Simulation summary

Task: estimate the GGA-PBE result for LuBiAl2O6 (space group R3) ((0001) plane strained biaxially by +2.4%, remaining dimensions unchanged).
Answer: calculated smallest direct gap 2.974 eV

Experimentally, unstrained BaTiO3 (tetragonal, P4mm) has a smallest direct gap of 3.05 eV (single crystal, 298 K, from k^2 extrapolation, optical absorption edge).
Q: What does GW (G₀W₀@LDA) give for rhombohedral BaTiO3 (space group R3m) (+0.8% uniaxial strain along [0001])?
A: The calculated smallest direct gap is 4.418 eV.

Task: estimate the HSE06@PBE result for Zn2SSe (space group Pmn2_1) ((010) in-plane biaxial strain of +0.8%).
Answer: calculated smallest direct gap 2.602 eV

Q: What does DFT-LDA give for PbSrHfZrO6 (space group F-43m)?
A: The calculated smallest direct gap is 3.176 eV.

Task: estimate the DFT-LDA result for a 2D sheet of HfSSe (in-plane strain: +2.4%, biaxial).
Answer: calculated smallest direct gap 0.825 eV

Q: What does PBE0@PBE give for GeSiN2O (space group P21) (-1% biaxial strain in the (100) plane)?
A: The calculated smallest direct gap is 6.062 eV.

Q: What does PBE+U give for HfZr3O8 (space group Immm)?
A: The calculated smallest direct gap is 3.630 eV.

Experiment gives Ga0.5In0.5Sb (alloy, F-43m) at ambient pressure a band gap of 0.43 eV.
Q: What does B3LYP give for CuPt-ordered InGaSb2 (at p = 2 GPa)?
A: The calculated smallest direct gap is 0.551 eV.

Task: estimate the HSE06@PBE result for HgZnS2 (space group P3m1).
Answer: calculated smallest direct gap 0.964 eV

Experiment gives unstrained CsCdCl3 (P63/mmc) an optical gap of 4.75 eV (optical absorption).
Task: estimate the PBE+D3 result for cubic perovskite CsCdCl3 ((001) plane strained biaxially by +3%, remaining dimensions unchanged).
Answer: calculated smallest direct gap 1.813 eV

Task: estimate the RPBE result for Hf2N2S (space group P6_3/mmc) ((0001) in-plane biaxial strain of -4.5%).
Answer: calculated smallest direct gap 2.502 eV

In the lab, TiO2 (I41/amd) shows a smallest direct gap of 3.5 eV (anatase).
Q: What does GGA-PBEsol give for anatase TiO2 (space group I4_1/amd)?
A: The calculated smallest direct gap is 2.440 eV.